DFT results

Calculations on ruthenium indium aluminum antimonide (RuIn3Al8Sb12) (P1) with r2SCAN+rVV10 yield a maximum atomic magnetic moment μ_max of 0.45 Bohr magnetons, a magnetization of 0.00 T and a min(E_non-FM) − E_FM of -10 meV per magnetic atom. With r2SCAN+rVV10, we obtain for lutetium aluminum oxide (Lu3AlO6) (R-3) a cell volume per atom of 12.3 Å^3/atom. With r2SCAN+U, we obtain for SrBi3Fe3TiO12 (R3) a maximum atomic magnetic moment μ_max of 3.95 Bohr magnetons, a magnetization of 0.00 T and a min(E_non-FM) − E_FM of -147 meV per magnetic atom. Calculations on the (110) surface plane of cerium boride (CeB12) (Fm-3m) with r2SCAN meta-GGA yield a surface energy σ of 2.83 J m⁻². With r2SCAN+rVV10, we obtain for interstitial S in Ge2AsTe6 (C2/c) (remark: with one Te atom pushed out of its site) a volume change on inserting one S atom of 46.8 Å³. Calculations on bismuth platinum oxide (Bi3Pt3O11) (Pn-3) with r2SCAN meta-GGA yield a bulk modulus K of 161 GPa. With HSE06 hybrid DFT, we obtain for cesium dysprosium tungsten oxide (CsDyW2O8) (Pccm) (remark: 4f levels left out) a calculated band gap of 5.74 eV. With HSE06 hybrid DFT, we obtain for copper tantalum oxide (CuTaO3) (C2/m) a calculated smallest valence-to-conduction band separation at the same k-point of 2.94 eV and a calculated band gap in the presence of spin-orbit coupling of 2.88 eV. When CuTaO3 (R-3c) is measured, the band gap is 2.23 eV (powder, diffuse reflectance). With r2SCAN+rVV10, we obtain for the (10-10) surface plane of lead telluride (PbTe2) (P-3m1) a workfunction of 4.50 eV. With r2SCAN meta-GGA, we obtain for niobium carbide (Nb5C4) (I4/m) a G of 163 GPa and an E of 404 GPa. With r2SCAN meta-GGA, we obtain for intermetallic Zr5Pb3Sn (P63/mcm) a ΔH_f of -0.46 eV per atom. With r2SCAN meta-GGA, we obtain for Ca4Mg3 (I4/mmm) a cell volume per atom of 33.0 Å^3/atom. With r2SCAN meta-GGA, we obtain for Ti2Ni3Rh3 (Pmmm) a G of 114 GPa and an E of 293 GPa. With r2SCAN meta-GGA, we obtain for the (3-2-12) surface plane of intermetallic Mn4Co3 (R-3) a surface energy σ of 2.34 J m⁻². With r2SCAN meta-GGA, we obtain for ErTaO4 (C2/c) a D_calc of 9.53 g/cm3 and a formation energy ΔE_cp relative to the most competing phases of -61 meV per atom. With r2SCAN+rVV10, we obtain for Ge7TaTe16 (I-4) a cell volume per atom of 33.8 Å^3/atom. Calculations on Pr2Zr3O8Br2 (Pbcn) with r2SCAN meta-GGA yield a bulk modulus K of 72 GPa. With r2SCAN+rVV10, we obtain for Pb2BrClF2 (P4mm) a cell volume per atom of 21.0 Å^3/atom. Calculations on the (0001) surface plane of hafnium niobium gallium carbide (HfNbGaC) (P-3m1) (sites: 2) with RPA, on RPBE's structures yield a ΔE_ads of CO at the RPA level of -2.36 eV. With r2SCAN+rVV10, we obtain for C5H8O5N2 (P-1) a G of 10 GPa and an E of 27 GPa. With r2SCAN meta-GGA, we obtain for intermetallic Li4SrCu2 (Cmmm) a net magnetization of 0.00 μB/atom. With HSE06 hybrid DFT, we obtain for rubidium silver zirconium telluride (RbAgZrTe3) (P21/m) a calculated smallest valence-to-conduction band separation at the same k-point of 0.80 eV and a calculated band gap in the presence of spin-orbit coupling of 0.57 eV. Calculations on In8CrSi7O28 (Cm) with B3LYP yield a calculated band gap of 3.65 eV. Calculations on AgCu24Ti3Mo4Se32 (I-42m) with r2SCAN meta-GGA yield a bulk modulus K of 40 GPa. With HSE06 hybrid DFT, we obtain for indium aluminum nitride (InAl2N3) (P63mc) a calculated smallest valence-to-conduction band separation at the same k-point of 2.47 eV and a calculated band gap in the presence of spin-orbit coupling of 2.46 eV. With r2SCAN meta-GGA, we obtain for UCo3 (R-3m) a maximum atomic magnetic moment μ_max of 2.13 Bohr magnetons, a magnetization of 0.29 T and an absolute spin polarisation at the Fermi level of 49 %. With DFT-LDA, we obtain for a neutral missing hafnium atom (v_Hf) in hafnium rhodium antimonide (Hf5RhSb2) (I4/mcm) (Hf-rich chemical potentials) a defect formation energy of 1.20 eV. With r2SCAN meta-GGA, we obtain for barium hafnium niobium oxide (Ba2Hf3Nb4O18) (P21/c) a ΔH_f of -3.31 eV per atom. Calculations on alpha-GeTe (R3m) with the study of doping limits (r2SCAN+rVV10, against HSE06's band edges) yield an n-type doping limit (E_CBM − E_F) of 0.66 eV and a p-type pinning energy relative to the VBM of -0.44 eV. Calculations on the (0001) surface plane of Y2C electride (R-3m) with r2SCAN+rVV10 yield a workfunction of 3.63 eV. Experiment gives Y2C (R-3m) a work function of 2.9 eV (polycrystal, photoelectron spectroscopy). Calculations on Cu2MgSiS4 (Pmn21) with the study of doping limits (r2SCAN, against HSE06's band edges) yield an n-type doping limit (E_CBM − E_F) of 1.94 eV, a p-type pinning energy relative to the VBM of 0.21 eV and a larger of the n-type and p-type doping limits of 1.94 eV. With r2SCAN meta-GGA, we obtain for intermetallic ZrAuZn (P63/mmc) a G of 31 GPa and an E of 87 GPa.